Cd2 S4 Sn1 [I-42m] by DFT (PBEsol) -> mean electronic relative permittivity 6.040, long-wavelength refractive index (mean over directions) 2.458, birefringence (extraordinary less ordinary index) 0.039
Lu2In2GaN5 [R-3m] by DFT (PBEsol) (remark: doubtful) -> mean electronic relative permittivity 9.491, long-wavelength refractive index (mean over directions) 3.081
ZnCd2C3N6 [C2/m] by r2SCAN meta-GGA -> mean electronic relative permittivity 4.267, long-wavelength refractive index (mean over directions) 2.066
Au1 Bi1 O6 Sr2 [C2/m] by r2SCAN+D3(BJ) -> mean electronic relative permittivity 4.952, long-wavelength refractive index (mean over directions) 2.225
barium indium oxide (Ba2In2O5) [Ima2], -1.2% strain applied along the [100] axis by r2SCAN+D4 -> mean electronic relative permittivity 4.155, long-wavelength refractive index (mean over directions) 2.038
Pd1 Rb2 Se2 [Immm] by r2SCAN meta-GGA -> mean electronic relative permittivity 5.668, long-wavelength refractive index (mean over directions) 2.381
Li2 Si1 Zn1 [F-43m] by HLE16 -> mean electronic relative permittivity 17.48, long-wavelength refractive index (mean over directions) 4.181, birefringence (extraordinary less ordinary index) 0.000
Br2 Cl1 Ga1 Rb1 [P-1] by r2SCAN+D3(BJ)-ATM -> mean electronic relative permittivity 2.761, long-wavelength refractive index (mean over directions) 1.661
LuSc3S4F4 [I4mm], +0.75% biaxial strain in the (110) plane by DFT (PBEsol) (remark: doubtful) -> mean electronic relative permittivity 8.095, long-wavelength refractive index (mean over directions) 2.845
Be2 Li3 Na1 S4 [Cm] by r2SCAN meta-GGA -> mean electronic relative permittivity 4.136, long-wavelength refractive index (mean over directions) 2.034
Al4 Ga2 In1 P7 [Cm] by DFT (PBEsol) (remark: doubtful) -> mean electronic relative permittivity 9.298, long-wavelength refractive index (mean over directions) 3.049
radium sulphide (RaS) [P63/mmc] by r2SCAN meta-GGA -> mean electronic relative permittivity 4.420, long-wavelength refractive index (mean over directions) 2.102, birefringence (extraordinary less ordinary index) 0.118
Al3 Ga1 O10 Si2 [Pnn2] by DFT (PBEsol) -> mean electronic relative permittivity 2.942, long-wavelength refractive index (mean over directions) 1.715
Mg2HgZnTe3S [Cm] by DFT (PBEsol) (remark: doubtful) -> mean electronic relative permittivity 7.793, long-wavelength refractive index (mean over directions) 2.792
Bi3 O2 Sb1 Se4 [Cm] by DFT (PBEsol) (remark: doubtful) -> mean electronic relative permittivity 15.22, long-wavelength refractive index (mean over directions) 3.902
Be2HgZnS4 [R3m] by DFT (PBEsol) (remark: doubtful) -> mean electronic relative permittivity 6.616, long-wavelength refractive index (mean over directions) 2.572
Ca1 O2 S2 Sr3 [P4/mmm] by SG4 -> mean electronic relative permittivity 4.686, long-wavelength refractive index (mean over directions) 2.165, birefringence (extraordinary less ordinary index) -0.011
disilicon dinitride oxide (Si2N2O) [Cc] by r2SCAN meta-GGA -> mean electronic relative permittivity 3.356, long-wavelength refractive index (mean over directions) 1.832; vs expt.: Si2N2O (Cmc21): refractive index = 1.74 (at 589 nm, least principal value)
Cs2KLa3Se6 [C2/m] by DFT (PBEsol) -> mean electronic relative permittivity 5.427, long-wavelength refractive index (mean over directions) 2.330
Fr2Ag5AuS4 [C2/m] by r2SCAN meta-GGA -> mean electronic relative permittivity 4.432, long-wavelength refractive index (mean over directions) 2.105
CaBi2SnO6 [R3] by r2SCAN+D3(BJ)-ATM -> mean electronic relative permittivity 5.036, long-wavelength refractive index (mean over directions) 2.244, birefringence (extraordinary less ordinary index) -0.060
NaLa2TaS3O3 [Pc] by r2SCAN+D3(BJ)-ATM -> mean electronic relative permittivity 5.316, long-wavelength refractive index (mean over directions) 2.306
Ca1 Cl6 Li2 Mg1 [R3] by DFT (PBEsol) -> mean electronic relative permittivity 3.017, long-wavelength refractive index (mean over directions) 1.737, birefringence (extraordinary less ordinary index) 0.001
MgCd4S2Se3 [R3m] by DFT (PBEsol) (remark: doubtful) -> mean electronic relative permittivity 6.732, long-wavelength refractive index (mean over directions) 2.595